Calculated properties

| compound | symmetry | system | theory | atomic volume [Å^3/atom] | observed |
|---|---|---|---|---|---|
| tetragonal BST50 (BaSrTi2O6) | I4mm, #107 | - | GGA-PBE | 12.9 | - |
| SiSn | Imm2 | - | GGA-PBE | 28.1 | - |
| rhombohedral CdAu4La2Ge | R-3m, #166 | +1.6% isotropic strain within the (10-10) plane | GGA-PBEsol | 22.4 | - |
| CdZnO2 | Pmc21 | - | PET-OMAD-S (machine-learned potential) | 13.8 | - |
| tetragonal CaNa2H2Cl2 | P4/mmm, #123 | - | PBE+D3(BJ) | 22.3 | - |
| hexagonal Ca2H3PO6 | P-62m, #189 | - | DFT-LDA | 9.7 | - |
| CdMgV2O7 | C2 | - | SevenNet-l3i5 (machine-learned potential) | 13.7 | - |
| BaCu2O2 | I41/amd | -3% biaxial strain in the (100) plane | LDA+U | 15.1 | unstrained BaCu2O2 (I41/amd): volume 16.48 Å³/atom (diffraction) |
| monoclinic Mo3NbN4 | P2/m, #10 | - | r²SCAN | 10.2 | - |
| Mg6S4SeTe | P3m1 | - | GGA-PBEsol | 24.7 | - |
| orthorhombic NiFeB | Ima2, #46 | - | GGA-PBE | 9.0 | - |
| SnWO5 | Pmn21 | at 9 GPa | GGA-PBEsol | 13.4 | - |
| ScGaAl2N4 | Cm | at 5 GPa | SevenNet-l3i5 (machine-learned potential) | 11.6 | - |
| monoclinic Al3In3Au2Co2 | Pm, #6 | +1.2% isotropic strain within the (001) plane | GGA-PBE | 18.2 | - |
| orthorhombic WTa | Cmmm, #65 | uniaxially strained by -1.5% along [001] | GGA-PBEsol | 16.5 | - |
| tetragonal bismuth cobaltite (BiCoO3) | P4mm, #99 | 5 GPa | GGA-PBEsol | 10.8 | - |